Computed values

* CuW2O6 (space group Immm): r²SCAN+rVV10 volume 11.4 Å³/atom
* CuTe (space group P-3m1), nonmagnetic calculation: r²SCAN+rVV10 volume 24.0 Å³/atom [measured: CuTe (Pmmn): volume 22.45 Å³/atom (diffraction)]